Simulation summary

crystal  space group  system  functional  remark  result  experiment
orthorhombic Ta3W2Mo  Cmmm  (0 1 0) facet, 20.3 Å film  AM05  -  average DOS within approximately ±0.2 eV of the Fermi level 0.772 states/eV per atom  -
lithium azide (LiN3)  C2/m  (010) surface, 8.2 Å film  HSE06 hybrid DFT  -  E_vac − E_CBM 1.44 eV  -
orthorhombic Ir3WO8  Immm  -  r2SCAN meta-GGA  -  cell volume per atom 11.0 Å³ per atom  -
ZnSnO3  R3m  sheet, 3 layers  PBEsol+D3  -  calculated band-gap energy 0.00 eV  bulk ZnSnO3 (R-3): band gap 3.7 eV (powder, optical absorption)
orthorhombic ordered Hg0.5Zn0.5Te  Pna21  (0 1 0) facet, 8.9 Å film  DFT (PBEsol)  -  ionization energy 5.21 eV  -
orthorhombic NbRuAu  Cmcm  -  r2SCAN meta-GGA  -  unit cell dimension a 3.088 Å; lattice constant b 14.45 Å; unit cell dimension c 4.390 Å; ρ 13.26 g/cm³; mean nearest-neighbor separation 2.715 Å; smallest interatomic separation 2.692 Å  -
tetragonal La8PtGe5  I-4  Al_Ge (site 2 of 2), 1 in 10  DFT (PBEsol)  -  energy of substitution 1.74 eV  -
monoclinic BaPtGa3  C2/c  Li_Ga (5-fold site), 1 in 18  HSE12s  -  average DOS within approximately ±0.4 eV of the Fermi level 0.388 states/eV per atom  -
BaSr2Cu  R3m  La substituting for Sr (site 2 of 2), 1 in 14  r2SCAN meta-GGA  -  energy of substitution 0.14 eV  -
cubic ordered Li2Te0.75S0.25  Pm-3m  -  DFT (PBEsol)  -  mean clamped-ion dielectric constant 4.902; direction-averaged n(0) 2.214; extraordinary minus ordinary refractive index 0.000  -
trigonal Cr2Mn  P-3m1  (11-20) facet, 9.8 Å film  r²SCAN+rVV10  -  average DOS within approximately ±0.2 eV of the Fermi level 1.315 states/eV per atom  -
monoclinic Ba2SiTe4  P21/m  -  M06  -  calculated band-gap energy 2.46 eV  -
orthorhombic Pd5Cu2Sb  Fmmm  Ga_Sb, 1 in 4  r²SCAN+SOC  -  average DOS within approximately ±0.4 eV of the Fermi level 0.492 states/eV per atom  -
orthorhombic SrO3  Aea2  (0 1 0) facet, 12.9 Å film  HSE06 hybrid DFT  -  γ_surf 0.51 J m-2  -
trigonal HfPtS2Se2  P-3m1  Pt_S^{0}, 24-atom cell  r²SCAN+rVV10  -  average outward breathing displacement of the defect's nearest neighbours -0.090 Å; largest host-atom relaxation distance 0.137 Å  -
orthorhombic CaPtAl  Pbcm  (0 1 0) facet, 3.8 Å film  r2SCAN meta-GGA  -  mean nearest-neighbor separation 2.535 Å; film thickness (nucleus to nucleus) 2.515 Å; smallest interatomic separation 2.418 Å  -
monoclinic TiNb5  C2/m  Hf_Ti, 1 in 4  r²SCAN+SOC  -  average DOS within approximately ±0.4 eV of the Fermi level 1.386 states/eV per atom  -
InGaAlP3  Pm  -  HSE06 hybrid DFT  -  calculated maximum gap around the Fermi energy 2.167 eV; calculated electronic gap between occupied and empty levels 2.167 eV  -
tetragonal YPt2Pd  P4/mmm  Pd_i^{0}, 32-atom cell  HSE06 hybrid DFT  -  average DOS within approximately ±0.4 eV of the Fermi level 0.358 states/eV per atom  -
Cs3RhF6  R-3  neutral F vacancy, 30-atom cell  HSE06 hybrid DFT  -  calculated maximum gap around the Fermi energy 3.328 eV; calculated electronic gap between occupied and empty levels 3.328 eV; total spin magnetic moment of the cell 1 μ_B; largest local spin magnetic moment μ_spin 0.782 μ_B  -
orthorhombic MnFe7  Cmmm  -  MEAM (force field)  -  minimum optical phonon frequency ω_min at the Γ point (imaginary modes negative) 49.04 1/cm  -
hexagonal Ba2CuZn  P63/mmc  (10-10) facet, 7.7 Å film  r2SCAN meta-GGA  doubtful: the k-mesh, or the interpolation on it, may be too coarse  average DOS within approximately ±0.2 eV of the Fermi level 0.918 states/eV per atom  -
orthorhombic CoVO4  Cmcm  (1 1 0) facet, 13.5 Å film  r²SCAN+rVV10  doubtful: the run may have ended in a false, metastable or unconverged electronic or spin state  γ_surf 2.93 J m-2  -
tetragonal ordered Hf2Ge0.5Si0.5  P4/mcc  -  PET-OMat-S (machine-learned potential)  -  cell volume per atom 19.1 Å³ per atom  -
triclinic HgPF6Br  P1  -  GLLB-SC  -  calculated band-gap energy 3.77 eV  -
orthorhombic Ti5Sn  Cmmm  (1 0 0) facet, 8.0 Å film  HSE06 hybrid DFT  -  average DOS within approximately ±0.2 eV of the Fermi level 0.554 states/eV per atom  -
PuPd5Al2  C2/m  Sc substituting for Pu, 1 in 4  MACE-MPA-0 (machine-learned potential)  -  energy of substitution -1.05 eV  -
rhombohedral CaInB2O6  R-3  Si_In, 1 in 4  DFT (PBEsol)  -  average DOS within approximately ±0.4 eV of the Fermi level 0.472 states/eV per atom  -
NbV3Se8  Imm2  -  rVV10  -  mean separation ⟨d⟩ between vanadium and its 6 closest neighbors 2.542 Å  -
monoclinic ThIn2PbTe4  P2/m  Sb_Te (next to 3 In, 2 Pb and 1 Th), 1 in 16  HSE06 hybrid DFT  doubtful: it includes the strain energy of another functional's geometry  energy of substitution 1.35 eV  -
monoclinic Fe8Al2Si  C2/m  (0 0 1) facet, 15.8 Å film  N12  -  average DOS within approximately ±0.2 eV of the Fermi level 1.088 states/eV per atom; spin polarization near the Fermi level 10.32 %; largest local spin magnetic moment μ_spin 2.337 μ_B  -
tetragonal ordered AlAs0.25Sb0.75  I-42m  Vac_Al^{0} (site 2 of 2), 32-atom cell, from the pure elements  DFT-LDA  doubtful: it includes the strain energy of another functional's geometry  formation energy 3.05 eV  -